Computed values

Compound & Symmetry & Case & Functional & Remark & Result & measured \\
\hline
Ba$_2$TiSnO$_6$ & Fm-3m, no. 225 & Bi$_\text{Sn}$ defect, site fraction 1/4 & PBEsol & doubtful & total spin moment per cell 0.406 Bohr magnetons; largest single-site spin moment (m$_{max}$) 0.089 Bohr magnetons & - \\
cubic CdF$_2$(110) slab & - & 11.2 Å slab & HSE06@PBE & - & EA 3.80 eV & CdF2 (fluorite, Fm-3m): electron affinity 4 eV (single crystal, photoemission yield) \\
Sn$_2$Pt$_2$Se$_3$S$_5$ & - & atomically thin sheet & PBE & doubtful & EA 4.85 eV & - \\
AlAs2Ga4InP4 & Cm, No. 8 & Se_{P} (next to 1 Al and 3 Ga), 1 out of 12 & r²SCAN & doubtful: it includes the strain energy of another functional's geometry & ΔE$_{sub}$ 0.80 eV & - \\
Fe$_4$Co(0001) slab & R-3m, no. 166 & 12.3 Å slab & PBE & - & surface formation energy 2.80 J/m² & - \\
In$_2$Ga$_3$As$_4$Sb & Cm, no. 8 & - & PBEsol & - & formation energy from the elements -0.21 eV atom⁻¹ & - \\
CrN & I4/mmm & O substituting for N, 1 in 16 & PBEsol & - & ΔE$_{sub}$ -1.74 eV & - \\
ZrSiC$_2$(11-20) slab & R3m, no. 160 & 8.3 Å slab & PBE & - & ionization potential (IP) 3.66 eV & - \\
InAlSb2 & P3m1 & (11-20) surface, 4.5 Å film & r²SCAN & - & ionization potential (IP) 5.41 eV & - \\
MoSSe & P-6m2, no. 187 & neutral Mo$_\text{S}$ defect, 24-atom supercell & rev-vdW-DF2 & - & mean outward relaxation of the nearest neighbours around the defect -0.056 angstrom; largest displacement magnitude among host-lattice atoms 0.077 angstrom & - \\
SrCuO$_2$ & Cmcm, no. 63 & neutral V$_\text{O}$ defect (6-fold site), 32-atom supercell & PBEsol & - & mean outward relaxation of the nearest neighbours around the defect -0.085 angstrom; largest displacement magnitude among host-lattice atoms 0.180 angstrom & - \\
β-PbO & Pbcm & sheet, 2 layers & rVV10 & - & calculated direct gap E$_g$,dir 2.425 eV & bulk PbO (P4/nmm): smallest direct gap 2.84 eV (300 K, optical absorption) \\
Ga$_6$Al$_{12}$P$_3$Si$_2$As$_{13}$ & P31m, no. 157 & middle dopant pair & PBE & doubtful: it includes the strain energy of another functional's geometry & energy of the pair relative to the two isolated defects -0.123 eV & - \\
Al$_2$PAs & R3m, no. 160 & - & r²SCAN & - & lattice parameter a 3.940 angstrom; c-axis length 19.31 angstrom; density 3.067 g/cm³; mean nearest-neighbor separation 2.392 angstrom; shortest nearest-neighbor distance 2.371 angstrom & - \\
Ca$_{10}$ZnCdO$_{12}$ & C2/m, no. 12 & - & MACE-MPA-0 (machine-learned potential) & - & cell volume per atom 13.7 Å³ per atom & - \\
hexagonal GaN & - & neutral V$_\text{N}$ defect, 36-atom supercell & PBEsol & - & calculated largest energy gap near the Fermi level 2.057 eV; calculated electronic gap between occupied and empty levels 0.000 eV & undoped GaN (hexagonal, P63mc): band gap 3.4 eV \\
Cs$_4$LiFeBr$_8$ & P4/mmm, no. 123 & neutral V$_\text{Cs}$ defect, 28-atom supercell & PBEsol & doubtful: the moment doesn't fit the electron count, so bands are partly filled on this k-mesh & total spin moment per cell 6.502 Bohr magnetons; largest single-site spin moment (m$_{max}$) 2.617 Bohr magnetons & - \\
Ga2Al4SbPAs4 & C222 & - & GFN1-xTB (tight binding) & - & cell volume per atom 22.8 Å³ per atom & - \\
TiPtSi$_2$(010) slab & Pmn2$_1$, no. 31 & 5.5 Å slab & PBE+rVV10L & - & density of states within about 0.2 eV of the Fermi energy 0.804 states/eV per atom & - \\
SnGeBi$_4$S$_8$ & C2/m, no. 12 & - & rVV10 & - & formation energy from the elements -0.49 eV atom⁻¹ & - \\
Hf$_2$ZrSSe$_5$ & Cm, no. 8 & atomically thin sheet, 1-layer & rev-vdW-DF2 & - & cleavage energy 0.31 J/m² & - \\
MgHgI$_4$ & P2$_1$/m, no. 11 & atomically thin sheet, 1-layer & PBE+D3(BJ) & - & cleavage energy 0.21 J/m² & - \\
Janus SnSSe & - & atomically thin sheet, N = 4 layers & r2SCAN+rVV10 & - & calculated direct gap E$_g$,dir 1.120 eV & - \\
bcc K(111) slab & - & 21.2 Å slab & PBE & - & mean nearest-neighbor separation 4.475 angstrom; geometric slab thickness excluding atomic radii 19.35 angstrom; shortest nearest-neighbor distance 4.438 angstrom & - \\
Ru$_3$Pt & Imm2, no. 44 & - & SevenNet-0 (machine-learned potential) & - & formation energy from the elements 0.01 eV atom⁻¹ & - \\
CoSO & P3m1, no. 156 & atomically thin sheet, 1-layer & LDA & - & density of states within about 0.2 eV of the Fermi energy 0.998 states/eV per atom & - \\
Cd$_2$ZnTe$_3$ & Cm, no. 8 & Sb$_\text{Zn}$ defect, site fraction 1/5 & LDA & doubtful: it includes the strain energy of another functional's geometry & ΔE$_{sub}$ 2.40 eV & - \\
cristobalite-type GeO$_2$(001) slab & P4$_1$2$_1$2, no. 92 & 5.4 Å slab & PBEsol+D3(BJ) & - & ionization potential (IP) 8.05 eV & - \\
SrCa$_2$MgPb$_2$ & Pmn2$_1$, no. 31 & - & PBE & - & lattice parameter a 5.098 angstrom; b lattice parameter 8.176 angstrom; c-axis length 9.979 angstrom & - \\
WNb & - & thin film exposing the (100) face, ≈10 Å thick, Nb → Ni substitution at the outermost Nb sites & LDA & - & calculated VBM–CBM gap 0.00 eV & - \\
InGaPAs & Pmm2 & under -1% of biaxial strain in the (100) plane ({100} on the underlying tetragonal axes) & PBEsol+D3(BJ) & - & calculated largest energy gap near the Fermi level 0.301 eV; calculated electronic gap between occupied and empty levels 0.301 eV & - \\
Ga$_2$Al$_3$As$_3$Sb$_2$ & Cm, no. 8 & - & PBEsol & - & lattice parameter a 7.184 angstrom; b lattice parameter 4.152 angstrom; c-axis length 17.09 angstrom & - \\